At the r2SCAN+rVV10 level, La3MnGaSe7 (P63) shows an average volume per atom of 25.6 Å3/atom. In the lab, it shows a volume of 25.68 Å³/atom (293 K, diffraction).
According to HSEsol, monoclinic Mg<sub>16</sub>Cd<sub>7</sub>GeSe<sub>8</sub>S<sub>16</sub> (Pm) has an average volume per atom of 24.2 Å3/atom.
At the r2SCAN+rVV10 level, tetragonal CsNaHf<sub>2</sub>Ta<sub>32</sub>Bi<sub>4</sub> (P4mm) shows an average volume per atom of 20.3 Å3/atom.
At the DFT-r2SCAN level, monoclinic Zr<sub>6</sub>Nb<sub>2</sub>O<sub>17</sub> (C2) shows an average volume per atom of 10.8 Å3/atom.